Computed values

Task: estimate the HSE06+D3 result for AlCuTe₂ in No. 122.
Answer: volume 26.3 Å³ per atom

Q: What does r2SCAN give for Pd6CuTe in C2/m?
A: The volume is 15.4 Å³ per atom.

Q: What does r2SCAN give for Ca₂Sr₂P₂O in No. 139?
A: The volume is 23.5 Å³ per atom.

Task: estimate the PBEsol result for BaNiSn3 in I4mm.
Answer: volume 24.8 Å³ per atom

Q: What does r2SCAN give for Hg₂BaNa₅ in No. 71?
A: The volume is 33.8 Å³ per atom.

Q: What does r²SCAN+rVV10 give for VTe3 in Cmcm?
A: The volume is 25.2 Å³ per atom.

Measurements on SrPo (Fm-3m) find a volume of 39.23 Å³/atom (diffraction).
Q: What does r2SCAN give for SrPo in No. 225?
A: The volume is 40.3 Å³ per atom.

Task: estimate the r2SCAN result for Mn3FeSi4 in R3.
Answer: volume 11.6 Å³ per atom

Q: What does r2SCAN give for RuZnO₄ in No. 13?
A: The volume is 10.6 Å³ per atom.

Task: estimate the r2SCAN result for Cr₂Hf in No. 227.
Answer: volume 15.7 Å³ per atom

Task: estimate the r2SCAN result for Al₂MgGe₂ in No. 164.
Answer: volume 19.7 Å³ per atom

Measurements on SnNiDy (Pnma) find a volume of 20.26 Å³/atom (diffraction).
Q: What does r2SCAN give for SnNiDy in No. 62?
A: The volume is 20.1 Å³ per atom.

In the lab, Ni2SiO4 (Fd-3m) shows a volume of 9.30 Å³/atom (293 K, diffraction).
Task: estimate the r2SCAN result for Ni2SiO4 in Fd-3m.
Answer: volume 9.3 Å³ per atom

In experiments on FeB2 (P6/mmm), the volume is 8.12 Å³/atom (diffraction).
Task: estimate the HSEsol result for FeB2 in Pnma.
Answer: volume 6.8 Å³ per atom

Q: What does r²SCAN+rVV10 give for RuNd₂LiO₆ in No. 14?
A: The volume is 11.8 Å³ per atom.

Q: What does r2SCAN give for Co₆Mn₅Ge in No. 164?
A: The volume is 11.5 Å³ per atom.

Q: What does r2SCAN give for Cs₂NaCO₃F in No. 5?
A: The volume is 19.0 Å³ per atom.

Q: What does r²SCAN+U give for CoNiPr₂O₆ in No. 14?
A: The volume is 11.3 Å³ per atom.

Task: estimate the r2SCAN result for Sn₂Zn₂As₃N in No. 5.
Answer: volume 21.7 Å³ per atom

Task: estimate the r²SCAN+rVV10 result for BiTlTe₂ in No. 166.
Answer: volume 34.7 Å³ per atom

Measurements on La (Fm-3m) find a volume of 37.13 Å³/atom (diffraction).
Q: What does r2SCAN give for fcc La?
A: The volume is 37.0 Å³ per atom.

Q: What does r²SCAN+rVV10 give for LiBaInBi2 in I-4m2?
A: The volume is 31.5 Å³ per atom.

Q: What does r2SCAN give for In₂CdGeAs₄ in No. 121?
A: The volume is 26.9 Å³ per atom.

Q: What does r2SCAN give for RuYB₂ in No. 62?
A: The volume is 12.4 Å³ per atom.

Task: estimate the r2SCAN result for LaFeSi in P4/nmm (no spin).
Answer: volume 20.1 Å³ per atom

Task: estimate the r²SCAN+rVV10 result for Sb₂TeS₂ in No. 12.
Answer: volume 28.9 Å³ per atom

Q: What does r2SCAN give for Ca3V2O8 in C2/m?
A: The volume is 12.9 Å³ per atom.

Q: What does r2SCAN give for TiTaC2 in P4/mmm?
A: The volume is 10.7 Å³ per atom.

Q: What does r2SCAN give for ZnPtLa₂ in No. 11?
A: The volume is 26.4 Å³ per atom.

Q: What does r2SCAN give for Bi₄Cu₃Nd₃ in No. 220?
A: The volume is 24.6 Å³ per atom.

Task: estimate the r2SCAN result for SnTi₃N in No. 63.
Answer: volume 14.9 Å³ per atom

In experiments on W2B (I4/mcm), the volume is 12.26 Å³/atom (diffraction).
Q: What does r2SCAN give for W₂B in No. 87?
A: The volume is 12.3 Å³ per atom.